Simulation summary

compound; symmetry; case; functional; remark; result; experiment
GaBP2; P3m1; -; PBE; -; mean atomic volume 16.0 Å³ per atom; -
W5Mo3; P2; -; AM05; -; DOS near E_F (about ±0.2 eV) 0.494 states/eV per atom; -
Zr3MoC4; C2/m; -; PBEsol; -; mean atomic volume 12.0 Å³ per atom; -
RbCdBr3; P63/mmc; -; r2SCAN; doubtful; harmonic average of the effective mass of holes over crystal directions 0.970 m₀; -
WTaS2Se2; P3m1; -; PBE+D3(BJ); -; mean atomic volume 19.3 Å³ per atom; -
Re4As6S3; R3m; -; PBEsol; doubtful; DOS near E_F (about ±0.4 eV) 0.098 states/eV per atom; -
AlTaO4; Pbcn; -; PBE; -; CBM effective mass 0.91 m₀; -
Cd2SSe; R3m; +3% biaxial strain in the (0001) plane, other dimensions held; PBEsol; -; "average nearest-neighbor distance ⟨d_NN⟩ 2.592 Å; shortest bond length from S to its first coordination sphere 2.553 Å; longest S–X distance (X = first-shell neighbor) 2.607 Å"; -
HfZr3Se8; P-42m; -; SevenNet-0 (machine-learned potential); -; mean atomic volume 23.8 Å³ per atom; -
B11 ZrAg; P4/nmm; -; PET-MAD-S 1.6 (machine-learned potential); -; formation energy -0.13 eV atom⁻¹; -
TaNiAl2; I-4m2; +2% uniaxial strain along [110]; PET-MAD-S 1.6 (machine-learned potential); -; "E(ε) − E(0) 5.455 meV/atom; applied uniaxial stress (σ > 0 for tension) 5.780 GPa"; -
Lu2CoRu5B4; Cmmm; -1% biaxial strain in the (010) plane; PET-OMAD-S (machine-learned potential); -; "E(ε) − E(0) 2.428 meV/atom; mean in-plane stress σ_∥ (positive = tensile) -3.027 GPa"; -
A15 Mo3Pt; Pm-3n; -2.4% uniaxial strain along [111], other dimensions held; WC; -; calculated energy band gap 0.00 eV; unstrained Mo3Pt (A15, Pm-3n): band gap 0 eV (a metal, no gap)
Sn4S3Se5; Cm; +1% biaxial strain in the (100) plane; HSEsol; -; calculated smallest valence-to-conduction band gap at the same k-point 1.227 eV; -
TiMoN2; P-6; -; MS2; doubtful; DOS near E_F (about ±0.4 eV) 0.204 states/eV per atom; -
HgZnSeTe; R3m; -; PBE; -; lowest ω_opt(Γ) (< 0 if imaginary) 33.93 cm-1; -
ZrRuN2; R-3m; -; SevenNet-l3i5 (machine-learned potential); -; mean atomic volume 11.3 Å³ per atom; -
Na2NiC2O6; R-3; -; r2SCAN; -; calculated E_CBM − E_VBM over the mesh k-points only (may exceed the true E_g, taken as 0 if below 0.1 eV) 2.85 eV; -
CaGd2HgO5; I4/mcm; -; PBE+U; -; mean atomic volume 15.1 Å³ per atom; -
HfPt3Se8; -; 2D slab, +2.4% biaxial strain in its plane; PBE; -; "E(ε) − E(0) 10.96 meV/atom; average in-plane stress (tensile positive) 1.774 N/m"; -
rock-salt zirconium(III) nitride; -; -; PBE; without LO-TO splitting; top zone-centre optical mode 477 cm-1; -
fluorite-type SrCl2; Fm-3m; -; MACE-MPA-0 (machine-learned potential); -; "longitudinal sound speed in the polycrystalline material 4.264 km s⁻¹; transverse elastic wave velocity in the polycrystal 2.111 km s⁻¹; Debye temperature (elastic) 229.8 K"; longitudinal speed of sound 4.152 km/s (fluorite, single crystal, 300 K, isotropic Hill average from single-crystal elastic constants, ultrasonic pulse), transverse speed of sound 2.173 km/s (fluorite, 298 K, isotropic Hill average from single-crystal constants, Brillouin scattering elastic constants), Debye temperature 236.7 K (fluorite, 298 K, from elastic constants, from Hill average velocities, Brillouin scattering elastic constants)
tetragonal germanium(IV) oxide; -; +1% biaxial strain in the (001) plane, other dimensions held; PBEsol; -; "lowest ω_opt(Γ) (< 0 if imaginary) 156.9 cm-1; relative permittivity ε_r (electronic contribution, averaged over directions) 4.497; long-wavelength index of refraction (isotropic average) 2.121"; "unstrained GeO2 (P42/mnm): electronic permittivity 4.1 (in the basal plane); unstrained GeO2 (tetragonal, rutile, P42/mnm): refractive index 2.05"
HfTi3Si2Ge2; Pm; -; PBEsol; -; mean atomic volume 15.6 Å³ per atom; -
LiScSTe; Pmm2; -3% biaxial strain in the (001) plane, other dimensions held; PET-OMat-S (machine-learned potential); -; lowest ω_opt(Γ) (< 0 if imaginary) 86.70 cm-1; -
LiDyPd4; F-43m; -1.5% biaxial strain in the (001) plane; PBEsol; -; "density ρ 9.751 g/cc; average nearest-neighbor distance ⟨d_NN⟩ 2.735 Å; shortest bond length from Pd to its first coordination sphere 2.580 Å; longest Pd–X distance (X = first-shell neighbor) 2.634 Å"; -
α-elemental boron; -; -0.8% biaxial strain in the (10-10) plane; GW (G0W0 from PBE); -; calculated smallest valence-to-conduction band gap at the same k-point 2.241 eV; B (amorphous): smallest direct gap 2.08 eV (298 K, onset of direct absorption, tentative assignment, 0.37 um film, optical absorption)
rock-salt argentous fluoride; Fm-3m; -; PBE+rVV10L; -; mean Fermi velocity ⟨v_F⟩ 2.053 10⁵ m/s; -
Li6FeB4O10; P-1; -; PBE+U; -; formation energy -2.58 eV atom⁻¹; -
CaMnSSe; Cm; +0.8% uniaxial strain along [100]; PET-OMat-S (machine-learned potential); -; mean atomic volume 21.8 Å³ per atom; -
Cd5S4Se; R3m; -1.6% biaxial strain in the (10-10) plane; PBEsol; -; mean atomic volume 25.1 Å³ per atom; -
W2SSe3; C2/m; +3% biaxial strain in the (100) plane; HSE06@PBE; -; calculated energy band gap 1.09 eV; -